DFT results

According to PBEsol, chalcopyrite CdSiAs$_2$ has a lattice constant a of 5.875 Å, a lattice constant c of 10.96 Å, a density of 5.096 g/cm³ and a mean distance to the nearest neighbour of 2.430 Å. Experimentally, it has a = 5.884, c = 10.882 Å (chalcopyrite, 298 K) and a density of 5.12 g/cm³ (chalcopyrite, from lattice constants).
According to PBEsol, rock salt LaAs [Fm$\bar{3}$m, #225] (+1.5% uniaxial strain along [110]) has a density of 6.189 g/cm³, a mean distance to the nearest neighbour of 3.052 Å, a shortest distance from As to its first shell of neighbours of 3.052 Å, a longest distance from As to its first shell of neighbours of 3.066 Å and a mean transverse strain of -0.440 %.
At the PET-MAD-S 1.6 (machine-learned potential) level, Cd$_2$ZnSe$_3$ [I$\bar{4}$m2, #119] shows a bulk modulus of 52 GPa.
At the WC level, rhombohedral AgBiSe$_2$ [R$\bar{3}$m, #166] (+1.2% uniaxial strain along [11-20]) shows a calculated band gap of 0.0 eV. As measured, unstrained AgBiSe2 (P-3m1) has a band gap of 0.6 eV (at an unstated temperature).
According to rigid-ion Morse (force field), Cu2O [Pn-3m] (+1.5% uniaxial strain along [001]) has a lowest optical phonon at the zone centre (negative if imaginary) of -36.90 cm⁻¹.
At the MACE-MPA-0 (machine-learned potential) level, ordered PtIn$_{1.5}$Ga$_{0.5}$ [P$\bar{4}$m2, #115] (+1% uniaxial strain along [100]) shows an energy relative to the unstrained cell of 0.479 meV/atom and a uniaxial stress, positive in tension of 0.724 GPa.
According to SevenNet-0 (machine-learned potential), NbWRh$_3$Co$_3$ [P$\bar{4}$m2, #115] has a shear modulus (Hill average) of 49.82 GPa, a Young's modulus (Hill average) of 138.6 GPa, an elastic constant C11 of 246.4 GPa, an elastic constant C12 of 191.9 GPa, an elastic constant C13 of 186.2 GPa and an elastic constant C33 of 290.0 GPa.
At the r2SCAN level, In6AlGaS8 [Amm2] (-2.4% biaxial strain in the (010) plane) shows an energy relative to the unstrained cell of 5.971 meV/atom and a mean in-plane stress, positive in tension of -1.536 GPa.